When 3C-SiC [F-43m] (-0.5% biaxial strain in the (111) plane) is calculated with GFN1-xTB (tight binding), the strain-induced change in total energy is 0.865 meV atom⁻¹ and the average in-plane stress (tensile positive) is -2.507 GPa.
When Nb$_{2}$O$_{5}$ [Pmm2, #25] (ε$_{biax}$ = +1.5% in the (001) plane) is calculated with GGA-PBE, the d$_{max}$ from O to its first coordination shell is 2.116 Å and the lattice strain perpendicular to the (001) planes is -0.993 %.
When HgCd$_{3}$S$_{2}$Se$_{2}$ [Pmm2, #25] is calculated with GGA-PBEsol (remark: doubtful: the gap is so narrow that the bands may be inverted), the CBM effective mass is 0.04 m_e.
When Li$_{3}$TaSe$_{2}$Te$_{2}$ [Cmm2, #35] is calculated with GGA-PBEsol, the aggregate shear-wave velocity V$_{S}$ is 1.068 km/s and the Debye temperature derived from elastic moduli is 111.6 K.
When Ga$_{4}$PN$_{3}$ [P-43m, #215] is calculated with r²SCANh, the theoretical band gap is 0.6 eV.
We ran PET-MAD-S 1.6 (machine-learned potential) on TiTaC2 [P4/mmm] (on the lattice of ZrTaC2) (remark: without LO-TO splitting) and found that its highest-frequency Γ mode without LO–TO splitting is 488 cm⁻¹.
We ran GGA-PBEsol on Bi$_{2}$AlFeO$_{6}$ [R3, #146] (+3% strain applied along the [0001] axis) (remark: not the ground state) and found that its V/N is 12 A^3/atom.
When InBN$_{2}$ [R32, #155] is calculated with rev-vdW-DF2, the V/N is 13 A^3/atom.
We ran r²SCAN on orthorhombic CaF$_{2}$ and found that its theoretical band gap is 8.7 eV. Experimentally, CaF2 (Fm-3m) has a band gap of 12.5 eV.
We ran HSE06@PBE on InGaO$_{3}$ [R32, #155] ((0001)-plane biaxial strain: +2.4%, cell clamped out of plane) and found that its theoretical band gap is 2.4 eV. As measured, unstrained InGaO3 (β-Ga2O3 type, C2/m) has a band gap of 3.3 eV (approximate).
When Mg3ZnGe2O8 [R-3m] is calculated with GGA-PBEsol, the theoretical density is 4.772 g cm⁻³, the average nearest-neighbor distance is 1.878 Å, the unit-cell parameter a is 5.891 Å, the c is 14.29 Å and the average distance from the Ge site to its 4 nearest neighbors is 1.801 Å.
We ran GGA-PBEsol on cubic LaAlO$_{3}$ ([001]–[110] shear strain: +1.12%) (remark: without LO-TO splitting) and found that its highest-frequency Γ mode without LO–TO splitting is 684 cm⁻¹.
When a freestanding sheet of AuBr (uniaxially strained in-plane by +6%, normal to a shortest lattice vector) is calculated with GGA-PBEsol, the unit-cell parameter a is 5.867 Å, the cell parameter along the b axis is 5.957 Å, the distance between the outermost atomic planes is 4.008 Å and the transverse in-plane strain ε$_{trans}$ is -3.686 %.
When NbNF [Pmn2$_{1}$, #31] is calculated with SevenNet-0 (machine-learned potential), the V/N is 13 A^3/atom.
When GaB$_{3}$N$_{2}$P$_{2}$ [Imm2, #44] (ε$_{biax}$ = -0.8% in the (010) plane) is calculated with LDA, the strain-induced change in total energy is 1.895 meV atom⁻¹ and the average in-plane stress (tensile positive) is -2.769 GPa.
We ran GGA-PBE on CaCu$_{2}$O$_{2}$ [I4$_{1}$/amd, #141] (ε$_{biax}$ = +2% in the (001) plane) (remark: doubtful) and found that its average in-plane stress (tensile positive) is 1.450 GPa.
When defect chalcopyrite ZnGa$_{2}$Se$_{4}$ (ε$_{biax}$ = +1% in the (001) plane) is calculated with GGA-PBEsol (remark: without LO-TO splitting), the highest-frequency Γ mode without LO–TO splitting is 250 cm⁻¹. Experimentally, unstrained ZnGa2Se4 (I-4) has a highest zone-centre phonon of 259 cm⁻¹ (room-temperature Raman).
When NiPd [R-3m, #166] is calculated with GGA-PBE, the V/N is 13 A^3/atom.
When Pb$_{3}$HgSe$_{4}$ [R-3m, #166] is calculated with r²SCAN, the harmonic mean of the directional hole effective masses is 0.486 m_e.
We ran GGA-PBEsol on MnRhSi [Pnma, #62] and found that its enthalpy of formation is -0.6 eV/atom.
When Cd$_{5}$STe$_{4}$ [R3m, #160] is calculated with GGA-PBE (remark: doubtful: it includes the strain energy of another functional's geometry), the enthalpy of formation is -0.5 eV/atom.
When NbBi [I4$_{1}$md, #109] is calculated with PET-MAD-S 1.6 (machine-learned potential) (remark: without LO-TO splitting), the highest-frequency Γ mode without LO–TO splitting is 224 cm⁻¹.
We ran SevenNet-l3i5 (machine-learned potential) on dyscrasite (Ag$_{3}$Sb) [Pmm2, #25] (+1.6% strain applied along the [100] axis) (remark: doubtful: it relaxed to a cell whose proportions differ from the given one's by over 8%) and found that its strain-induced change in total energy is 0.159 meV atom⁻¹ and its longitudinal stress in uniaxial tension (+) or compression (−) is 0.148 GPa.
We ran PET-OMat-S (machine-learned potential) on BaSrIn$_{4}$Bi$_{4}$ [P-3m1, #164] and found that its G$_{H}$ is 15.20 GPa, its aggregate Young's modulus Y (VRH) is 38.88 GPa, its C$_{11}$ is 54.08 GPa, its C$_{12}$ is 22.07 GPa, its C$_{13}$ is 17.51 GPa and its C$_{33}$ is 44.18 GPa.
We ran LAK on CrVO4-type PVO$_{4}$ (ISPIN = 1) (remark: doubtful) and found that its density of electronic states g(E) within roughly 0.4 eV on either side of the Fermi level is 0.540 states/eV per atom.
When In2GaPAs2 [Imm2] is calculated with MACE-MPA-0 (machine-learned potential), the B$_{0}$ is 59 GPa.
We ran GFN1-xTB (tight binding) on CoNiSi$_{4}$ [R-3m, #166] and found that its V/N is 14 A^3/atom.
When Li4CaSe2I2 [P4/mmm] (on the lattice of Li4SrSe2I2) is calculated with GW (G0W0@PBE), the theoretical smallest valence-to-conduction band gap at the same k-point is 4.627 eV.
We ran GGA-PBEsol on HfZrO$_{4}$ [Pc, #7] ((010)-plane biaxial strain: +1%, cell clamped out of plane) and found that its strain-induced change in total energy is 2.791 meV atom⁻¹ and its average in-plane stress (tensile positive) is 3.920 GPa.
We ran Stillinger-Weber (force field) on Zn$_{6}$Se$_{5}$Te [P3m1, #156] and found that its V/N is 24 A^3/atom.
When ZrTiSiGe [Pmm2] is calculated with PET-MAD-S 1.6 (machine-learned potential), the enthalpy of formation is -0.6 eV/atom.
We ran GGA-PBE on MnZnTe$_{2}$ [R3m, #160] (remark: not the ground state; doubtful: it includes the strain energy of another functional's geometry) and found that its energy relative to the P-3m1 phase is -164.5 meV atom⁻¹.